Crystal & Space group & Case & Method & Remark & Result & lab value \\
\hline
trigonal Cd1 Pb2 Se1 Te2 & No. 164 & - & PET-OMat-S (machine-learned potential) & - & C44 15.34 GPa; Poisson's ratio (Hill) 0.357; longitudinal sound velocity vl (polycrystalline) 2.849 km/s; transverse elastic wave velocity in the polycrystal 1.345 km/s; elastic-constant Debye temperature TD 142.9 K & - \\
Ru2Co2NiSi10 & R3m & - & DFT (PBE) & - & a-axis length 3.807 Å; cell parameter along the c axis 49.54 Å; crystallographic density Dx 5.285 g cm⁻³; mean nearest-neighbour (NN) spacing 2.350 Å; minimum distance from Ni to its nearest neighbors 2.339 Å; longest Ni–X distance (X = first-shell neighbor) 2.371 Å & - \\
tetragonal ordered PdGe0.5Si0.5 & No. 123 & - & DFT (PBE) & - & crystallographic density Dx 8.453 g cm⁻³; mean nearest-neighbour (NN) spacing 2.653 Å; mean distance d_avg of the 13 nearest atoms from the Pd site 2.833 Å & - \\
RuSi & Fm-3m & - & DFT (PBEsol) & doubtful & electronic DOS in a window of about ±0.2 eV centered on the Fermi energy 0.277 states/eV per atom & - \\
tetragonal ordered HgSe0.8Te0.2 & No. 119 & +2% strain applied along the [001] axis & r²SCAN+D4 & - & theoretical band gap Eg 0.00 eV & - \\
rhombohedral LaFeO3 & - & - & PBE+U & - & maximum atom-resolved spin moment 4.210 μB & LaFeO3 (Pnma): ordered moment 4.6 μB (for Fe) \\
TaVS5 & Pm & - & DFT (r2SCAN) & - & electronic DOS in a window of about ±0.2 eV centered on the Fermi energy 0.382 states/eV per atom & - \\
ordered W0.5Mo0.5Se0.5STe0.5 & - & atomically thin sheet & HSE06@PBE & - & theoretical minimum direct energy gap 2.220 eV & - \\
orthorhombic ordered InP0.25As0.75 & No. 25 & - & GFN1-xTB (tight binding) & - & incompressibility 56 GPa & - \\
trigonal SnZn3O4 (tin zinc oxide) & No. 156 & - & AM05 & without LO-TO splitting & highest-frequency Γ mode without LO–TO splitting 546 cm⁻¹ & - \\
MgZnBr4 & Cmmm & - & PBEsol+D3(BJ) & - & enthalpy of formation -1.37 eV atom⁻¹ & - \\
tetragonal PbLaAlO4 (lead lanthanum aluminum oxide) & No. 107 & - & DFT (r2SCAN) & - & cell volume per atom 12.9 A^3/atom & - \\
GeSSe & P3m1 & - & r²SCAN+D3(BJ) & - & cell volume per atom 21.2 A^3/atom & - \\
tetragonal ordered In0.5Al0.5P & No. 115 & -0.5% strain applied along the [110] axis & GFN1-xTB (tight binding) & without LO-TO splitting & highest-frequency Γ mode without LO–TO splitting 369 cm⁻¹ & - \\
hexagonal ordered Ta0.5Nb0.5N & No. 187 & pressurized to 3 GPa & DFT (PBEsol) & - & a-axis length 2.944 Å; cell parameter along the c axis 5.520 Å; crystallographic density Dx 12.10 g cm⁻³; mean nearest-neighbour (NN) spacing 2.188 Å & - \\
rhombohedral C2 Cu1 Ga1 O6 & No. 148 & - & DFT (PBEsol) & - & incompressibility 108 GPa & - \\
BiVO4 & P-4m2 & at 5 GPa & rev-vdW-DF2 & doubtful & cell volume per atom 11.5 A^3/atom & BiVO4 (Pbcn) at ambient pressure: volume 13.46 Å³/atom (diffraction) \\
orthorhombic W2MoO9 (tungsten molybdenum oxide) & No. 65 & +1.2% (001) biaxial strain & DFT (PBE) & - & cell volume per atom 15.7 A^3/atom & - \\
beta-NaFeO2-type ZnGeN2 & - & - & DFT (PBEsol) & - & orientationally averaged effective hole mass (harmonic average) 0.478 m0 & - \\
hexagonal ordered Ba0.5Sr0.5HfS3 & No. 187 & - & DFT-LDA & doubtful: it includes the strain energy of another functional's geometry & enthalpy of formation -1.85 eV atom⁻¹ & - \\
hcp Cu & P63/mmc & - & WC & doubtful: it includes the strain energy of another functional's geometry & energy per atom referenced to the I4/mmm structure -31.41 meV per atom & - \\
tetragonal intermetallic LiSc & No. 99 & - & DFT (PBEsol) & - & crystallographic density Dx 2.020 g cm⁻³; mean nearest-neighbour (NN) spacing 2.998 Å; a-axis length 3.277 Å; cell parameter along the c axis 15.89 Å & - \\
tetragonal HfCrC2 (hafnium chromium carbide) & No. 123 & - & MACE-MPA-0 (machine-learned potential) & not the ground state & C44 136.8 GPa; Poisson's ratio (Hill) 0.212; longitudinal sound velocity vl (polycrystalline) 6.509 km/s; transverse elastic wave velocity in the polycrystal 3.936 km/s; elastic-constant Debye temperature TD 588.9 K & - \\
HfSn3O8 & P2 & on the lattice of HfTi3O8 & DFT (PBEsol) & - & theoretical minimum direct energy gap 3.220 eV & - \\
trigonal InGaAlN3 (indium gallium aluminum nitride) & No. 156 & pressurized to 1.5 GPa & DFT (PBE) & - & a-axis length 3.286 Å; cell parameter along the c axis 16.19 Å; crystallographic density Dx 5.562 g cm⁻³; mean nearest-neighbour (NN) spacing 1.960 Å; minimum distance from In to its nearest neighbors 2.090 Å; longest In–X distance (X = first-shell neighbor) 2.195 Å & - \\
tetragonal intermetallic Ta2Rh & No. 140 & - & DFT (PBEsol) & - & minimum optical phonon frequency ω_min at the Γ point (imaginary modes negative) 92.23 cm⁻¹ & - \\
orthorhombic ordered Mg0.4Zn0.6O & No. 71 & pressurized to 4 GPa & PET-OMAD-S (machine-learned potential) & - & cell volume per atom 10.3 A^3/atom & - \\
trigonal ordered Cd0.5Hg0.5Te & No. 156 & +1% strain applied along the [11-20] axis & DFT (r2SCAN) & - & minimum optical phonon frequency ω_min at the Γ point (imaginary modes negative) 22.04 cm⁻¹ & - \\
Au2 S4 Si1 Zn1 & - & atomically thin sheet & DFT (PBE) & - & ionization potential 5.27 eV & - \\
rhombohedral B2 O6 Pb1 Si1 & No. 148 & - & SevenNet-0 (machine-learned potential) & - & C44 34.82 GPa; Poisson's ratio (Hill) 0.311; longitudinal sound velocity vl (polycrystalline) 6.044 km/s; transverse elastic wave velocity in the polycrystal 3.165 km/s; elastic-constant Debye temperature TD 477.9 K & - \\
orthorhombic intermetallic Ag3Cu3Bi2 & No. 25 & +3% (001) biaxial strain & DFT (PBE) & - & longest Ag–X distance (X = first-shell neighbor) 3.161 Å; lattice strain perpendicular to the (001) planes -5.325 % & - \\
rhombohedral MgNi3O4 (magnesium nickel oxide) & No. 166 & - & WC & doubtful: it includes the strain energy of another functional's geometry & enthalpy of formation -1.38 eV atom⁻¹ & - \\